r2SCANh run on Sr2CaMoO6 (space group P21/c) finished: calculated minimum vertical gap between the valence and conduction bands = 3.66 eV, theoretical density = 4.93 g cm⁻³, formation energy ΔEcp relative to the most competing phases = -20 meV/atom [measured: optical gap = 2.7 eV (at room temperature, from the onset of optical absorption)]
r2SCAN run on Bi2PbRb2Sr4 (space group I4/mmm, no. 139) finished: net magnetic moment μ = 0.00 μB per atom
HSE06 run on AsRbSb (space group C2/m, no. 12) finished: calculated minimum vertical gap between the valence and conduction bands = 1.08 eV
HSE06 run on AgAlMg2S4 (space group I-4, no. 82) finished: calculated minimum vertical gap between the valence and conduction bands = 3.54 eV
HSE06 run on Ag2BiNbO6 (space group R3) finished: calculated minimum vertical gap between the valence and conduction bands = 1.13 eV
PBE run on LiSb (space group P21/c) finished: calculated energy band gap = 0.00 eV
r2SCAN run on AsFSr2 (space group P2_1/c, no. 14) finished: formation energy = -2.42 eV per atom
r2SCAN+rVV10 run on bismuth (space group I4/mcm, no. 140) finished: formation energy = 0.11 eV per atom
HSE06 run on CdNa2Se2 (space group I-42d, no. 122) finished: formation energy = -1.00 eV per atom
r2SCAN run on BiGdPd (space group F-43m, no. 216) finished: net magnetic moment μ = 0.00 μB per atom
PBE run on Gd3S5 (space group P1) finished: V/N = 22.4 Å^3/atom
r2SCAN run on InNbPt (space group F-43m, no. 216) finished: net magnetic moment μ = 0.00 μB per atom